First-principles data

We ran MACE-MPA-0 (machine-learned potential) on NiAgCu₄ in R-3m and found that its volume is 16 Å³/atom.
We ran vdW-DF on BaCuP in P6₃/mmc (+0.5% uniaxial strain along [0001]) and found that its volume is 25 Å³/atom.
When ordered CdS₀.₅Se₀.₅ in R-3m is calculated with PBE, the volume is 22 Å³/atom.
We ran PET-MAD-S 1.6 (machine-learned potential) on ZrSi₂ (zirconium disilicide) in Fddd and found that its volume is 17 Å³/atom. Experimentally, ZrSi2 (Cmcm) has a volume of 16.71 Å³/atom (diffraction).
When Fe₂NiB in I-4 is calculated with SevenNet-l3i5 (machine-learned potential), the volume is 10 Å³/atom.
We ran PET-OMat-S (machine-learned potential) on Na3SbTe4 in Pm-3m and found that its volume is 31 Å³/atom.
When TaW₂MoS₈ in P-6m2 is calculated with GFN1-xTB (tight binding), the volume is 17 Å³/atom.
When Li₂HCl in R-3m is calculated with PBEsol, the volume is 13 Å³/atom.
We ran PET-OMat-S (machine-learned potential) on La2NiO4 in I4/mmm (at 2 GPa) and found that its volume is 14 Å³/atom. In experiments on La2NiO4 (I4/mmm) at ambient pressure, the volume is 13.61 Å³/atom (diffraction).
When SnO₂ (tin dioxide) in Fd-3m (at 1.5 GPa) is calculated with WC, the volume is 28 Å³/atom. In experiments on SnO2 (P42/mnm) at ambient pressure, the volume is 11.92 Å³/atom (diffraction).
We ran PET-OMat-S (machine-learned potential) on Li₂BiNbO₆ in Amm2 (+3% uniaxial strain along [010]) and found that its volume is 16 Å³/atom.
When PdCoGe4 in R-3m (at 10 GPa) is calculated with PBEsol, the volume is 15 Å³/atom.
We ran LDA on TiSi2O6 in C222 (-2.4% uniaxial strain along [010]) and found that its volume is 15 Å³/atom.
We ran PBEsol on CsHgAs₃O₆ in R3 and found that its volume is 20 Å³/atom.
When alpha-potassium hydrogen difluoride (+1.5% uniaxial strain along [100]) is calculated with MACE-MPA-0 (machine-learned potential), the volume is 15 Å³/atom. In the lab, unstrained KHF2 (I4/mcm) shows a volume of 13.68 Å³/atom (diffraction).
When potassium nitrate phase IV (+3% biaxial strain in the (001) plane) is calculated with LDA, the volume is 14 Å³/atom. In the lab, unstrained KNO3 (Pnma) shows a volume of 15.96 Å³/atom (298 K, diffraction).
When Ga₂Al₂N₃As in Cm is calculated with SevenNet-0 (machine-learned potential), the volume is 14 Å³/atom.
We ran PBEsol on Au4ZrS4 in I-42m and found that its volume is 22 Å³/atom.
We ran PBE on Sr₂Sn₂Se₃Te₃ in Cm and found that its volume is 34 Å³/atom.
When Pb₃ZnS₂Se₂ in P3m1 is calculated with MACE-MPA-0 (machine-learned potential), the volume is 33 Å³/atom.
When half-Heusler HfPdSn in F-43m is calculated with PBE, the volume is 21 Å³/atom. As measured, it has a volume of 20.83 Å³/atom (diffraction).
We ran PBEsol on ZnHgTe2 in P-4m2 and found that its volume is 31 Å³/atom.
We ran SevenNet-0 (machine-learned potential) on In2GaAlP2As2 in Pm (+3.6% biaxial strain in the (010) plane) and found that its volume is 26 Å³/atom.
When Al2PAs in R-3m (-1% biaxial strain in the (0001) plane) is calculated with GFN1-xTB (tight binding), the volume is 17 Å³/atom.